Calculated properties

Compound & Space group & System & Functional & Remark & Result & experimental value \\
\hline
Ba$_2$ZrTiO$_6$ & Fm-3m, no. 225 & neutral titanium vacancy (V$_{\mathrm{Ti}}$), supercell of 40 atoms & revPBE & doubtful: the moment doesn't fit the electron count, so bands are partly filled on this k-mesh & net spin moment of the cell 3.333 μB; largest spin moment on one atom 0.429 μB & - \\
(001) molybdenum tetraphosphide surface & C2/c, no. 15 & 5.4-Å-thick slab & PBEsol & - & work function 5.02 eV & - \\
aluminum arsenide & I-4m2, no. 119 & neutral arsenic vacancy (V$_{\mathrm{As}}$), 32-atom simulation cell, +1.5% equibiaxial strain parallel to (001) & PBE0 & doubtful: the k-mesh, or the interpolation on it, may be too coarse & net spin moment of the cell 0.000 μB; largest spin moment on one atom 0.000 μB & - \\
delta′-niobium nitride & - & - & vdW-DF-C09 & - & density of states within about 0.4 eV of the Fermi level 0.207 states/eV per atom & - \\
(10-10) InAlS$_3$ surface & P6$_3$/mmc, no. 194 & 10.2-Å-thick slab & PET-OMAD-S (machine-learned potential) & - & surface energy 0.37 J/m² & - \\
BaSr$_2$Ti$_3$O$_9$ & P-3m1, no. 164 & neutral oxygen vacancy (V$_{\mathrm{O}}$) (site 2 of 2), 30-atom cell, μ$_i$ = μ$_i$(pure element) & PBE & - & formation energy 4.99 eV & - \\
MgZnSc$_4$N$_4$F$_4$ & F-43m, no. 216 & - & AM05 & doubtful: it includes the strain energy of another functional's geometry & energy of mixing from MgSc2N2F2 and ZnSc2N2F2 in the F-43m structure -62.65 meV/atom & - \\
(100) WCu surface & P4/nmm, no. 129 & 4.8-Å-thick slab & PBEsol & - & work function 3.98 eV & - \\
(010) Cd$_3$ZnSe$_4$ surface & Cm, no. 8 & 10.5-Å-thick slab & rSCAN & - & electron affinity 4.15 eV & - \\
Sb$_2$Cl$_3$I$_3$ & P31m, no. 157 & two-dimensional crystal, thickness of 2 layers & PBE+D3(BJ) & doubtful & ionization potential 6.93 eV & - \\
Ga$_3$PAsSb & P3m1, no. 156 & substitutional tellurium on the antimony site (Te$_{\mathrm{Sb}}$), with 25% tellurium & PBEsol & - & density of states within about 0.4 eV of the Fermi level 0.150 states/eV per atom & - \\
Fe2Co & Cmme & (110) surface, 5.8 Å film & PBE & - & surface energy 2.54 J/m² & - \\
wurtzite mercury selenide & - & - & Stillinger-Weber (force field) & - & volume 28.2 Å³ per atom & HgSe (F-43m): volume 28.15 Å³/atom (diffraction) \\
perovskite KMgF3 & Pm-3m & Na substituting for K, 1 in 7 & PBE0@PBE & - & computed widest gap near the Fermi level 10.20 eV; computed gap between filled and empty levels 10.20 eV & - \\
Cu$_2$GaAlO$_4$ & Pnnm, no. 58 & - & HSE06 & - & computed band gap 2.79 eV & CuAl0.5Ga0.5O2 (alloy, R-3m): band gap 2.84 eV (optical absorption) \\
(110) Pb$_2$SSe surface & P4/mmm, no. 123 & 6.0-Å-thick slab & PBE & doubtful: it includes the strain energy of another functional's geometry & surface energy 0.11 J/m² & - \\